Computed values

AuCl3 (P21/c)
functional: PBE
remark: it relaxed far from the starting structure
volume: 34 Å³ per atom
experiment: volume = 26.81 Å³/atom (diffraction)